Computed values

GeBi4Te7 (P-3m1, #164), uniaxial strain ε = -0.75% along [1-100]
functional: GFN1-xTB (tight binding)
remark: without LO-TO splitting
highest Γ-point phonon frequency: 195 1/cm

CuLa2P2Se (P-6m2, #187)
functional: MACE-MPA-0 (machine-learned potential)
remark: without LO-TO splitting
highest Γ-point phonon frequency: 429 1/cm

SnAg3 (Pm-3m, #221)
functional: PET-OMAD-S (machine-learned potential)
remark: without LO-TO splitting
highest Γ-point phonon frequency: 161 1/cm

AlInSe3 (P63/mmc, #194)
functional: PET-OMAD-S (machine-learned potential)
remark: without LO-TO splitting
highest Γ-point phonon frequency: 361 1/cm

ZrGeO4 (Pmc21, #26)
functional: MACE-MPA-0 (machine-learned potential)
remark: without LO-TO splitting
highest Γ-point phonon frequency: 674 1/cm
expt.: ZrGeO4 (I41/a): highest zone-centre phonon = 802 cm⁻¹ (powder, Raman spectroscopy)

Ga5P3As2 (R3m)
functional: PET-OMat-S (machine-learned potential)
remark: without LO-TO splitting
highest Γ-point phonon frequency: 362 1/cm

LaOBiS2 (P4/nmm, #129)
functional: PBE+D3(BJ)
remark: without LO-TO splitting
highest Γ-point phonon frequency: 493 1/cm

Al2TeO6 (Cmmm, #65)
functional: MACE-MPA-0+D3(BJ) (machine-learned potential)
remark: without LO-TO splitting
highest Γ-point phonon frequency: 788 1/cm

Sn2BaPAs (P4mm, #99)
functional: PET-MAD-S 1.6 (machine-learned potential)
remark: without LO-TO splitting
highest Γ-point phonon frequency: 226 1/cm

SnSi3C4 (P3m1, #156)
functional: DFT-PBEsol
remark: without LO-TO splitting
highest Γ-point phonon frequency: 903 1/cm

BiNiY (F-43m, #216), keeping the YPdBi lattice
functional: DFT-PBEsol
remark: without LO-TO splitting
highest Γ-point phonon frequency: 150 1/cm

β-InSe (P63/mmc, #194), pressure: 2 GPa
functional: DFT (LDA)
remark: without LO-TO splitting
highest Γ-point phonon frequency: 239 1/cm
expt.: InSe (P63/mmc) at ambient pressure: highest zone-centre phonon = 227 cm⁻¹ (micro-Raman at room temperature)

Ba2OTe (P3m1, #156), pressure: 3 GPa
functional: SevenNet-0 (machine-learned potential)
remark: without LO-TO splitting
highest Γ-point phonon frequency: 326 1/cm

Sn3ZrS8 (R-3m, #166), (0001) in-plane biaxial strain of +1.5%
functional: DFT-PBE
remark: without LO-TO splitting
highest Γ-point phonon frequency: 314 1/cm

FeCa2H6 (Fm-3m, #225)
functional: MACE-MPA-0 (machine-learned potential)
remark: without LO-TO splitting
highest Γ-point phonon frequency: 1762 1/cm

cubic CsGeI3 (Pm-3m, #221)
functional: rev-vdW-DF2
remark: without LO-TO splitting
highest Γ-point phonon frequency: 68 1/cm

CdGePSb (R3m)
functional: rev-vdW-DF2
remark: without LO-TO splitting
highest Γ-point phonon frequency: 277 1/cm

Sn2BaS3 (Cmcm, #63)
functional: PET-OMat-S (machine-learned potential)
remark: without LO-TO splitting
highest Γ-point phonon frequency: 271 1/cm

LiSbS3 (R3c, #161)
functional: PET-MAD-S 1.6 (machine-learned potential)
remark: without LO-TO splitting
highest Γ-point phonon frequency: 334 1/cm

HfSiSe (P4/nmm, #129), keeping the HfSiS lattice
functional: PET-MAD-S 1.6 (machine-learned potential)
remark: without LO-TO splitting
highest Γ-point phonon frequency: 364 1/cm

SnSe, sheet, in-plane ε_xx = ε_yy = +2%
functional: DFT-PBEsol
remark: without LO-TO splitting
highest Γ-point phonon frequency: 204 1/cm

InAlAsP (Pmn21), on the lattice of InGaAsP
functional: DFT-PBEsol
remark: without LO-TO splitting
highest Γ-point phonon frequency: 417 1/cm

Ag2Ba2CTe (P-6m2, #187)
functional: revPBE+D3(BJ)
remark: without LO-TO splitting
highest Γ-point phonon frequency: 210 1/cm

CdO (P4/nmm, #129), keeping the SnO lattice
functional: rev-vdW-DF2
remark: without LO-TO splitting
highest Γ-point phonon frequency: 548 1/cm
expt.: unstrained CdO (rocksalt, Fm-3m): highest zone-centre phonon = 262 cm⁻¹ (infrared measurements)

W2SeTe3, sheet, uniaxial ΔL/L_0 = +0.75% along the in-plane direction orthogonal to a shortest lattice vector
functional: Stillinger-Weber (force field)
remark: without LO-TO splitting
highest Γ-point phonon frequency: 322 1/cm

PdLi2O2 (Immm, #71)
functional: PET-OMat-S (machine-learned potential)
remark: without LO-TO splitting
highest Γ-point phonon frequency: 592 1/cm

ScInN2 (R-3m), -3% uniaxial strain along [0001]
functional: optB88-vdW
remark: without LO-TO splitting
highest Γ-point phonon frequency: 576 1/cm

cubic perovskite PbMoO3 (Pm-3m)
functional: PBEsol+U
remark: without LO-TO splitting
highest Γ-point phonon frequency: 607 1/cm

AlCu2Ru (F-43m, #216)
functional: DFT-PBE
remark: without LO-TO splitting
highest Γ-point phonon frequency: 298 1/cm

SnGe2O6 (C2/c, #15), (001)-plane biaxial strain: +1%, cell clamped out of plane
functional: PET-MAD-S 1.6 (machine-learned potential)
remark: without LO-TO splitting
highest Γ-point phonon frequency: 962 1/cm

HfBa2O4 (I4/mmm, #139)
functional: DFT-PBE
remark: without LO-TO splitting
highest Γ-point phonon frequency: 523 1/cm

Al2Sc2InN5 (C2/m)
functional: PET-OMat-S (machine-learned potential)
remark: without LO-TO splitting
highest Γ-point phonon frequency: 654 1/cm